Computed values

mBEEF predicts that monoclinic Rb4H2ClBr (space group P2/m) (6 GPa) has a volume per atom of 26 Å^3/atom. LDA gives monoclinic Hg2SiGeSe2 (space group Pc) a volume per atom of 22 Å^3/atom. HSEsol predicts that tetragonal La2Ru2GeSi (space group P4mm) (4 GPa) has a volume per atom of 20 Å^3/atom. r²SCAN predicts that trigonal MgZn3Se2Te2 (space group P3m1) ((0001) plane strained biaxially by -1.2%) has a volume per atom of 26 Å^3/atom. LDA predicts that Rb2Ca2H4ClF (space group I4/mmm) has a volume per atom of 19 Å^3/atom. HSE gives monoclinic TiV2CN2 (space group Cm) a volume per atom of 9 Å^3/atom. HSE06+D3(BJ) predicts that ZrSe3 (space group P21/m) (+3% biaxial strain in the (001) plane) has a volume per atom of 23 Å^3/atom. Experimentally, unstrained ZrSe3 (P21/m) has a volume of 23.89 Å³/atom (diffraction). GGA-PBEsol gives rhombohedral Pb3SiO6 (space group R-3) a volume per atom of 12 Å^3/atom. r²SCAN gives orthorhombic TiGeO4 (space group Pmc2_1) a volume per atom of 13 Å^3/atom. HISS gives tetrataenite (NiFe) (remark: doubtful: the cell isn't fully relaxed) a volume per atom of 12 Å^3/atom. Experimentally, it has a volume of 11.49 Å³/atom (diffraction). GGA-PBEsol predicts that Rb2BiSbO4 (space group C2) (+1.5% uniaxial strain along [100]) has a volume per atom of 21 Å^3/atom. MS0 gives Nb5MoC3N3 (space group P3m1) a volume per atom of 11 Å^3/atom. r²SCAN gives tetragonal TlHBr2 (space group I4/mcm) a volume per atom of 28 Å^3/atom. GGA-PBEsol predicts that CsVS2 (space group C2/c) (-2% uniaxial strain along [010]) has a volume per atom of 29 Å^3/atom. optB88-vdW predicts that tetragonal Ti3Zn2Sn (space group P4/mmm) has a volume per atom of 17 Å^3/atom. PET-MAD-S 1.6 (machine-learned potential) gives monoclinic Sr2N2F (space group C2/c) a volume per atom of 18 Å^3/atom. SevenNet-l3i5 (machine-learned potential) predicts that KCuO (space group I4/mmm) (+3% biaxial strain in the (001) plane) has a volume per atom of 21 Å^3/atom. Experiment gives unstrained KCuO (I4/mmm) a volume of 19.82 Å³/atom (diffraction). SCAN gives cubic Zr2RuRh (space group Fm-3m) a volume per atom of 17 Å^3/atom. HSE gives RaPbSe2 (space group R-3m) a volume per atom of 34 Å^3/atom. GGA-PBEsol gives GaAl5P3Sb3 (space group Pmm2) a volume per atom of 24 Å^3/atom. GGA-PBEsol gives cubic Li3Cu (space group Fm-3m) a volume per atom of 15 Å^3/atom. rev-vdW-DF2 predicts that hexagonal SrGa5 (space group P6/mmm) has a volume per atom of 21 Å^3/atom. LDA predicts that LiHfPtAl (space group F-43m) has a volume per atom of 15 Å^3/atom. r²SCAN+D3(BJ)-ATM gives monoclinic AgZnSO4F (space group C2/c) a volume per atom of 12 Å^3/atom. MS0 gives Hf2V (space group P4/nmm) a volume per atom of 19 Å^3/atom. PET-OMAD-S (machine-learned potential) predicts that tetragonal Pt2InSn (space group P4/mmm) has a volume per atom of 18 Å^3/atom. MACE-MPA-0 (machine-learned potential) predicts that BaCe2Se3 (space group P-3m1) has a volume per atom of 30 Å^3/atom. optPBE-vdW predicts that Ba2HFI2 (space group P-4m2) (+1.6% uniaxial strain along [110]) has a volume per atom of 30 Å^3/atom. r²SCAN+D3(BJ) gives monoclinic Sb2Se2Te (space group Cm) a volume per atom of 29 Å^3/atom. Experiment gives Sb2Se2Te (R3m) a volume of 28.79 Å³/atom (diffraction). r²SCAN+D3(BJ) predicts that rhombohedral TiP2S6 (space group R3) has a volume per atom of 22 Å^3/atom. In the lab, TiP2S6 (Fdd2) shows a volume of 24.13 Å³/atom (diffraction). MACE-MPA-0 (machine-learned potential) predicts that monoclinic BaGeAs2O8 (space group C2/m) has a volume per atom of 15 Å^3/atom. HISS predicts that orthorhombic AlGaNAs (space group Pmc2_1) has a volume per atom of 16 Å^3/atom.